r2SCAN gives monoclinic K2Cu2SeS (C2/m) a mean atomic volume of 22.8 Å3/atom. LDA predicts that trigonal PdAg2 (P-3m1) has a mean atomic volume of 15.3 Å3/atom. As measured, unstrained V3Sn (Pm-3n) has a volume of 15.23 Å³/atom (diffraction). r²SCAN+rVV10 predicts that A15 V3Sn (Pm-3n) (-0.5% uniaxial strain along [110]) has a mean atomic volume of 14.9 Å3/atom. r2SCAN gives AlGa3Sb3P (R3m) a mean atomic volume of 26.6 Å3/atom. PBEsol predicts that orthorhombic Al4BSb5 (Imm2) has a mean atomic volume of 26.6 Å3/atom. vdW-DF-cx predicts that trigonal SrMgAu2Sn2 (P-3m1) has a mean atomic volume of 23.8 Å3/atom. r²SCAN+rVV10 predicts that tetragonal Ir2CuZn (P4mm) has a mean atomic volume of 13.3 Å3/atom. BLYP gives orthorhombic Na2Pd3O4 (Immm) (-2% uniaxial strain along [001]) a mean atomic volume of 13.0 Å3/atom. PBEsol+D3 predicts that Li2TlGaTe4 (I-4) (-1% uniaxial strain along [001]) has a mean atomic volume of 30.4 Å3/atom. Measurements on MgTe2 (Pa-3) find a volume of 28.89 Å³/atom (diffraction). r2SCAN gives MgTe2 (I4/mcm) a mean atomic volume of 27.8 Å3/atom. HSE06 predicts that 2H-AuAlO2 (P63/mmc) has a mean atomic volume of 11.1 Å3/atom. HSE06 gives CsBe4P3 (P4/mmm) (at 8 GPa) a mean atomic volume of 15.1 Å3/atom. HSE06 predicts that cubic NbRh2Al (Fm-3m) has a mean atomic volume of 14.8 Å3/atom. PBEsol predicts that Cd3HgSn4Se4 (P3m1) has a mean atomic volume of 25.2 Å3/atom. PBEsol predicts that Hg2Ge2P3As (C2) has a mean atomic volume of 22.8 Å3/atom. As measured, unstrained Fe3Pt (Pm-3m) has a volume of 12.97 Å³/atom (diffraction). MACE-MPA-0 (machine-learned potential) predicts that L12-ordered Fe3Pt (-1.2% biaxial strain in the (110) plane) has a mean atomic volume of 12.9 Å3/atom. optB86b-vdW predicts that In2Al3As2Sb3 (R3m) has a mean atomic volume of 29.4 Å3/atom. Experiment gives Zr2N2S (P-3m1) a volume of 14.43 Å³/atom (diffraction). r2SCAN predicts that trigonal Zr2N2S (P-3m1) has a mean atomic volume of 14.6 Å3/atom. r2SCAN predicts that Fe3Ni (P63/mmc) (remark: not the ground state) has a mean atomic volume of 11.8 Å3/atom. rVV10 gives monoclinic In3GaSe3S (Cm) (+1% uniaxial strain along [001]) a mean atomic volume of 28.7 Å3/atom. PBEsol predicts that rhombohedral CaZnC2N4 (R-3m) (2 + 2 superlattice) has a mean atomic volume of 12.3 Å3/atom. SevenNet-l3i5 (machine-learned potential) gives tetragonal Sr2ZrTiN4 (P4mm) a mean atomic volume of 16.0 Å3/atom. r²SCAN+D3(BJ)-ATM gives Fr2AgGaF6 (Fm-3m) (-1.5% biaxial strain in the (111) plane) a mean atomic volume of 17.2 Å3/atom. PBEsol gives MgLaZnIn (F-43m) a mean atomic volume of 23.7 Å3/atom.